DFT results

Formula; Space group; Case; Functional; Remark; Result; experimental value
ZnSnO3; -; sheet; r²SCAN+D3(BJ); -; "lattice constant a 3.244 Å; mean distance to the nearest neighbour 2.014 Å; height between the outermost atoms 4.367 Å"; -
Sn₆TeSe; Pmm2; (2,2) superlattice; DFT-PBEsol; doubtful: differences from other cells or methods may come from unequal k-meshes, smearings or other settings; "lattice constant a 4.326 Å; lattice constant b 6.033 Å"; -
HgIn₂S₄ (mercury thioindate); I4̄; -; DFT-PBEsol; -; "lattice constant a 5.647 Å; lattice constant c 11.09 Å; density 5.247 g/cm³; mean distance to the nearest neighbour 2.486 Å; mean distance from In to its 4 nearest neighbours 2.477 Å"; HgIn2S4 (spinel, Fd-3m): density = 5.815 g/cm³ (X-ray density)
Al₂SeSCl₂; Pm; -; HSE06+D3; -; "lattice constant a 6.402 Å; lattice constant b 3.701 Å; lattice constant c 6.406 Å; density 2.581 g/cm³; mean distance to the nearest neighbour 2.171 Å; β of the conventional cell 90.00 °"; -
InCuMg₂Ba; I4mm; -; DFT-PBEsol; -; "lattice constant a 4.621 Å; lattice constant c 12.20 Å; density 4.646 g/cm³; mean distance to the nearest neighbour 2.886 Å; mean distance from Ba to its 16 nearest neighbours 3.680 Å"; -
Co₄NbLu; F4̄3m; -; DFT-PBEsol; -; "lattice constant a 6.761 Å; density 10.82 g/cm³; mean distance to the nearest neighbour 2.522 Å; mean distance from Nb to its 16 nearest neighbours 2.835 Å"; -
delafossite silver indium oxide; -; -; hybrid DFT (HSE06); -; "lattice constant a 3.300 Å; lattice constant c 18.90 Å; density 7.115 g/cm³; mean distance to the nearest neighbour 2.108 Å; mean distance from In to its 6 nearest neighbours 2.184 Å"; a = 3.277, c = 18.887 Å (3-layer polytype, powder XRD)
Cu₂SnS₃ (dicopper tin trisulfide); Cc; -; DFT-PBEsol; -; "lattice constant a 6.595 Å; lattice constant b 11.42 Å; lattice constant c 6.619 Å; density 4.840 g/cm³; mean distance to the nearest neighbour 2.295 Å; β of the conventional cell 109.7 °"; a = 6.653, b = 11.537, c = 6.665 Å (single crystal, single-crystal X-ray diffraction, on the paper's own axes), density = 4.708 g/cm³ (monoclinic, X-ray density)